When NaHoSnGeTe4 (P2/m, no. 10) is calculated with r2SCAN+rVV10, the bulk modulus K is 30 GPa.
When BaCdTe2 (I4/mcm) is calculated with r2SCAN+rVV10, the mean atomic volume is 33.1 A^3/atom.
We ran r2SCAN meta-GGA on a neutral zinc monovacancy (V_Zn) in Zn24S23 (Cm, no. 8) (Zn-rich) and found that its defect formation enthalpy ΔHf is 1.04 eV.
When TaNi2Se3 (P21/m) is calculated with r2SCAN+rVV10, the density ρ is 7.72 g/cm3, the E_hull (compound itself excluded from the hull) is 14 meV per atom, the cohesive energy is 4.98 eV atom⁻¹ and the electronic DOS g(EF) is 0.47 per eV per atom.
We ran r2SCAN meta-GGA on YTi17Ir18 (P4/mmm, no. 123) and found that its density ρ is 13.32 g/cm3, its E_hull (compound itself excluded from the hull) is 39 meV per atom, its cohesive energy is 6.81 eV atom⁻¹ and its electronic DOS g(EF) is 0.78 per eV per atom.
When TiTaNbMo2Tc2 (Pnma, no. 62) is calculated with r2SCAN meta-GGA, the G is 120 GPa and the elastic modulus is 308 GPa.
We ran r2SCAN meta-GGA on PdSn2 (Fm-3m, no. 225) and found that its calculated bandgap is 0.00 eV. In experiments on PdSn2 (I41/acd), the band gap is 0 eV (a metal, no gap).
We ran r2SCAN+U ΔSCF, scaled to measurement on orthorhombic CaHfO3 (Pnma) and found that its estimated lowest 4f→5d absorption energy of Ce³⁺ is 3.83 eV.